Calculated properties

Calculations on strontium thorium telluride (Sr2ThTe4) (space group I-42d) with r²SCAN+rVV10 yield a calculated density of 6.61 g/cm3, an energy relative to competing phases of 27 meV per atom and an atomization energy per atom of 4.64 eV atom⁻¹.
With r2SCAN, we obtain for PbBi2CuO5 (space group P-1) a largest local moment of 0.62 Bohr magnetons, a saturation magnetic polarisation J_s of 0.00 T and a ferromagnetic stabilization energy relative to the lowest competing magnetic order of -9.6 meV per magnetic atom.
Calculations on intermetallic Ba4Al11Sn12 (space group I-43m) with r²SCAN+rVV10 yield a calculated density of 4.85 g/cm3, an energy relative to competing phases of 74 meV per atom, an atomization energy per atom of 3.64 eV atom⁻¹ and an electronic DOS g(E_F) of 0.52 per eV per atom.
With r²SCAN+U+rVV10, we obtain for As1 O5 V1 (space group P4/n) a net spin moment of 0.0 μ_B/atom.
With HSE06, we obtain for barium zirconium oxide (BaZr2O5) (space group C2/m) a theoretical band-gap energy of 4.7 eV.
With HSE06, we obtain for Ra2SrMoO6 (space group R-3) a net spin moment of 0.0 μ_B/atom.
Calculations on intermetallic GdPdIn (space group P-62m) with r2SCAN yield a largest local moment of 7.15 Bohr magnetons, a saturation magnetic polarisation J_s of 1.31 T, an abs(P(E_F)) of 11 % and a ferromagnetic stabilization energy relative to the lowest competing magnetic order of 7 meV per magnetic atom.
Calculations on Cu1 Fe2 Na1 S1 Te3 (space group Cm) with r2SCAN yield a maximal altermagnetic spin-splitting energy of 0.30 eV, a mean altermagnetic spin-splitting energy ⟨ΔE⟩ of 0.062 eV and an E(lowest non-altermagnetic order) − E(lowest altermagnetic order) of 0.4 meV per magnetic atom.
With the learned potential PET-MAD, at its own relaxed structure and not DFT's, we obtain for intermetallic Ba2MgPt2 (space group R-3m) a V (MLIP-relaxed) of 34.59 A^3/atom, a formation energy after relaxation with a machine-learned potential only of -0.779 eV atom⁻¹ and an energy above the hull after geometry optimization with a machine-learning force field alone of 72 meV per atom.
Calculations on bismuth cadmium manganese oxide (Bi2CdMnO6) (space group R3) with r²SCAN+rVV10 yield a modulus of elasticity in shear of 55 GPa and a Young's modulus of 144 GPa.
Calculations on intermetallic ScNbAl4 (space group F-43m) (compare: mixture) with BEEF-vdW yield a BEEF-vdW formation energy of -0.420 eV atom⁻¹, a standard deviation σ_BEEF of the formation energy E_f of 0.039 eV atom⁻¹, an uncertainty in the energy above the competing-phase mixture of 27 meV per atom and a proportion of ensemble members predicting it to be more stable than the competing-phase mixture of 15 %.
With r2SCAN, we obtain for barium lanthanum cobalt sulfide (BaLa2CoS5) (space group I4/mcm) an average volume per atom of 24 A^3/atom. Experimentally, BaLa2CoS5 (I4/mcm) has a volume of 23.61 Å³/atom (diffraction).
With r2SCAN, we obtain for tantalum tungsten carbide (Ta2W5C2) (space group I4/mmm) a calculated density of 17.30 g/cm3, an energy relative to competing phases of 57 meV per atom, an atomization energy per atom of 8.13 eV atom⁻¹ and an electronic DOS g(E_F) of 0.52 per eV per atom.
Calculations on α-Sr2VO4 (space group I4/mmm) with PBE+U yield a net spin moment of 0.0 μ_B/atom.
With r2SCAN, we obtain for calcium erbium oxide (CaEr2O4) (space group Fd-3m) a calculated density of 6.80 g/cm3 and an energy relative to competing phases of 48 meV per atom.
Calculations on RbTlTe (space group P21/m) with r²SCAN+rVV10 yield a formation enthalpy of -0.8 eV atom⁻¹.